First-principles data

Q: What does WC give for the (001) surface of fcc cobalt (10.4 Å film)?
A: The density of states within about 0.2 eV of the Fermi level is 1.125 states/eV per atom, the spin polarisation near the Fermi level is -73.32 % and the largest spin moment on one atom is 1.851 μB.

Q: What does PBE+D3(BJ) give for PtPdTe2Se2 (space group Pm)?
A: The density of states within about 0.2 eV of the Fermi level is 0.429 states/eV per atom.

Q: What does DFT-PBEsol give for the (001) surface of B20 manganese monosilicide (8.9 Å film)?
A: The density of states within about 0.2 eV of the Fermi level is 0.564 states/eV per atom, the spin polarisation near the Fermi level is -36.30 % and the largest spin moment on one atom is 2.568 μB.

Task: estimate the DFT-PBEsol result for Nb3Ga2 (space group P4/mbm).
Answer: density of states within about 0.2 eV of the Fermi level 0.412 states/eV per atom

Q: What does DFT-PBE give for the (110) surface of lithium (space group Im-3m) (12.1 Å film)?
A: The density of states within about 0.2 eV of the Fermi level is 0.515 states/eV per atom.

Q: What does DFT-PBEsol give for a (100) film of Ba4Sr (about 11 Å thick ({210} on the underlying cubic axes), with Ca for the outermost Ba)?
A: The density of states within about 0.2 eV of the Fermi level is 1.182 states/eV per atom.

Task: estimate the DFT (r2SCAN) result for PtNiGeSi (space group P21).
Answer: density of states within about 0.2 eV of the Fermi level 0.395 states/eV per atom

Q: What does DFT-PBEsol give for the (100) surface of rutile VO2 (space group P42/mnm) (9.1 Å film)?
A: The density of states within about 0.2 eV of the Fermi level is 0.418 states/eV per atom, the spin polarisation near the Fermi level is 86.88 % and the largest spin moment on one atom is 1.036 μB.

Task: estimate the DFT (r2SCAN) result for the (110) surface of HfTaB2 (space group P4/mmm) (4.7 Å film).
Answer: density of states within about 0.2 eV of the Fermi level 0.498 states/eV per atom

Q: What does WC give for a thin film exposing the (10-10) face of titanium (about 13 Å thick, with Nb for the outermost Ti)?
A: The density of states within about 0.2 eV of the Fermi level is 1.380 states/eV per atom.

Task: estimate the DFT-PBE result for the (110) surface of TiAu4 (space group I4/m) (4.5 Å film).
Answer: density of states within about 0.2 eV of the Fermi level 0.767 states/eV per atom

Task: estimate the DFT-PBEsol result for the (010) surface of ordered Ge0.5Si0.5P (space group Cm) (5.2 Å film).
Answer: density of states within about 0.2 eV of the Fermi level 0.493 states/eV per atom

Task: estimate the DFT (r2SCAN) result for TiVSi4 (space group Amm2).
Answer: density of states within about 0.2 eV of the Fermi level 0.443 states/eV per atom

Task: estimate the DFT (r2SCAN) result for the (11-20) surface of Fe3Ge2 (space group P-6m2) (3.9 Å film).
Answer: density of states within about 0.2 eV of the Fermi level 0.654 states/eV per atom, spin polarisation near the Fermi level -29.00 % and largest spin moment on one atom 2.617 μB

Q: What does DFT-PBE give for LaMn2Ge2 (space group I4/mmm)?
A: The density of states within about 0.2 eV of the Fermi level is 0.637 states/eV per atom, the spin polarisation near the Fermi level is -29.64 % and the largest spin moment on one atom is 2.205 μB.
When it is measured, the ordered moment is 3.13 μB (ThCr2Si2-type tetragonal, for Mn, 28 K, powder neutron diffraction).

Q: What does DFT-PBE give for the (10-10) surface of AuCuSb2 (space group P-3m1) (3.7 Å film)?
A: The density of states within about 0.2 eV of the Fermi level is 0.249 states/eV per atom.